Computed values

Crystal	Space group	Case	Functional	Remark	Result	measured
TlHo3Te2	Immm	-	RPBE	-	ΔE_H (RPBE) -0.13 eV	-
TlHo5Te4	I4/m	-	RPBE	−0.24 eV on another face	ΔE_N (RPBE) -0.44 eV	-
X2-Y2SiO5	C2/c	-	hybrid DFT (HSE06)	-	cell volume per atom 13.4 Å³/atom	volume 13.32 Å³/atom (diffraction)
CoAs	P63/mmc	(10-12) surface	r2SCAN+rVV10	-	surface energy per unit area 1.49 J/m2	-
rhombohedral CdCN2	R-3m	-	hybrid DFT (HSE06)	-	calculated direct gap E_g^dir 3.75 eV; calculated band-gap energy (incl. SOC) 3.62 eV	-
Pb2Mg(BO3)2	C2/c	-	G0W0@r2SCAN (with r2SCAN's spin-orbit coupling added)	-	calculated direct bandgap E_g,dir (G0W0 with SOC) 4.37 eV; calculated energy difference between the lowest direct and fundamental quasiparticle gaps (G₀W₀ including spin–orbit coupling) 0.00 eV	-
hexagonal CaIn2P2	P6_3/mmc	-	r2SCAN+rVV10	-	density ρ 4.49 g cm⁻³; decomposition energy (negative if stable) -68 meV atom⁻¹; E_coh per atom 3.69 eV atom⁻¹	-
NiAs-type PtSb	P6_3/mmc	-	DFT (r2SCAN)	-	ΔE_f -0.43 eV atom⁻¹	formation enthalpy -105 kJ/mol (298.15 K, direct synthesis calorimetry)
tetragonal CoRuAl2	P4/mmm	-	DFT (r2SCAN)	-	calculated VBM–CBM gap 0.00 eV	-
monoclinic Pb5Te7(310) slab	C2/m	-	r2SCAN+rVV10	perhaps lowered by a distortion	surface energy per unit area 0.23 J/m2	-
CuIn3Sb2Te2	P-4m2	-	r2SCANh	-	calculated VBM–CBM gap 0.58 eV	-
Zn2Ga2O5	R3m	interstitial Co	r2SCAN, against HSE06's band edges	-	trap depth of the deepest defect level, relative to the nearest band edge 1.14 eV	-
monoclinic Cu6Zn3Sn3Se4S8	Cm	Pt_Cu defect	the study of a defect (r2SCAN, along one configuration coordinate)	-	full width at half height of the defect luminescence band at room temperature 0.17 eV	-
Ba2La3Si7	P-62m	dilute P solute	DFT (r2SCAN)	-	phosphorus heat of solution -1.27 eV; solution energy of P referenced to its chemical potential at saturation 1.12 eV; ΔV per P atom -0.2 Å³; heat of solution at saturation minus that from the element 2.38 eV	-
trigonal Pt2Ga2Al	P-3m1	-	DFT (r2SCAN)	-	ΔE_f -0.79 eV atom⁻¹	-
MgO	-	v_O[0] defect	DFT (r2SCAN)	-	vacancy formation energy of the most electronegative element 7.40 eV; change in total cell magnetization due to one vacancy 0.00 μ_B	-
tetragonal ZrTi2Ge(110) slab	I-4	-	learned potential, on a structure that it relaxed and DFT didn't	-	CO adsorption energy from a machine learning potential (structure relaxed with that potential, not DFT) -2.94 eV	-
cubic CdZn3S4	P-43m	-	DD-r2SCANH with spin-orbit coupling	-	minimum direct energy gap less the fundamental gap with the dielectric-dependent hybrid DD-r²SCANH 0.00 eV	-
rhombohedral Ge3As2Te6	R-3m	-	hybrid DFT (HSE06)	-	calculated direct gap E_g^dir 0.32 eV; calculated band-gap energy (incl. SOC) 0.07 eV	-
MgNbFe4	F-43m	-	DFT (PBEsol)	-	site magnetic moment (max.) 1.60 μ_B; magnetization 0.87 T; magnitude of the spin polarization at the Fermi level 8 %; energy change from FM to the most stable non-FM ordering 61 meV per magnetic atom	-
tetragonal La2Bi(001) slab	I4/mmm	-	DFT (r2SCAN)	-	work function 2.33 eV	-
BaSiO3	P-1	-	DFT (r2SCAN)	-	density ρ 4.37 g cm⁻³; decomposition energy (negative if stable) 28 meV atom⁻¹; E_coh per atom 6.26 eV atom⁻¹	BaSiO3 (orthorhombic, P212121): density 4.399 g/cm³ (298 K)
Zr2TiN3	Immm	(103) surface	DFT (PBEsol)	-	surface energy per unit area 1.54 J/m2	-
FeMoO4	P-1	-	r2SCAN+rVV10	the magnetic order is undecided	site magnetic moment (max.) 3.44 μ_B; magnetization 0.59 T	-